Calculated properties

DD-RSH-CAM gives Cs2ThBr6 (Fm-3m, No. 225) (cell parameters taken from Cs2ThI6) a computed minimum direct energy gap of 7.493 eV.
HISS gives AuCu3-type UIr3 a volume per atom of 15.8 Å^3/atom. Experiment gives UIr3 (Pm-3m) a volume of 16.28 Å³/atom (diffraction).
MACE-MPA-0 (machine-learned potential) gives Sc2Bi4O9 (C2/m, No. 12) a formation energy from the elements of -2.03 eV atom⁻¹.
MACE-MPA-0 (machine-learned potential) gives Y4SeS2 (R-3m, No. 166) a formation energy from the elements of -1.65 eV atom⁻¹.
PBEsol predicts that HfGa12 (Fm-3m, No. 225) has a formation energy from the elements of 0.35 eV atom⁻¹.
r²SCAN predicts that Sc2TiO5 (Cmcm, No. 63) (biaxially strained by +2.4% in the (001) plane) has a cell parameter a of 3.978 Å, a b-axis lattice constant of 10.53 Å, a c-axis length of 9.932 Å, a crystal density of 3.477 g/cm3, an average nearest-neighbour interatomic distance of 2.004 Å and a shortest center-to-vertex distance in the Sc coordination polyhedron of 2.091 Å.
PBEsol gives C15 ZrCo2 (Fd-3m) (+1.5% biaxial strain in the (001) plane) (remark: without LO-TO splitting) a top zone-centre optical mode of 301 1/cm.
HSEsol gives Ag2SiTe3 (Imm2, No. 44) (under uniaxial strain of -1.5% in the [100] direction) a computed E_g of 0.00 eV.
r²SCAN gives CaPd4O8 (R-3m) (-3% biaxial strain in the (0001) plane) an out-of-plane strain normal to (0001) of 3.335 %.
PBEsol predicts that ZrMnIrGe (F-43m, No. 216) (remark: without LO-TO splitting) has a top zone-centre optical mode of 226 1/cm.
PBEsol predicts that CdAg5Zn2 (I4/mmm, No. 139) has a volume per atom of 16.4 Å^3/atom.
r²SCAN+rVV10 predicts that Co3PtPd (R3m) (spins ferromagnetic) has a net spin moment of 1.26 μ_B/atom.
r²SCAN predicts that Sr2HfNiO6 (P4/mmm, No. 123) has a largest on-site spin moment of 0.669 μ_B.
mBEEF gives D019 WIr3 (P63/mmc, No. 194) (ε_biax = +1.6% in the (11-20) plane, all other strains zero) a density of states within about 0.2 eV of the Fermi energy of 0.544 states/eV per atom.
B3LYP gives GaSc2InN4 (P2/m, No. 10) a computed E_g of 3.21 eV.
HSE06 predicts that W2Ir3Ru3 (P-3m1) has a density of states within about 0.4 eV of the Fermi energy of 0.330 states/eV per atom, a VRH shear modulus G of 237.0 GPa, a Hill-averaged Young's modulus of 589.1 GPa, an elastic stiffness constant C11 of 712.7 GPa, an elastic stiffness constant C12 of 216.7 GPa and an elastic stiffness constant C13 of 200.3 GPa.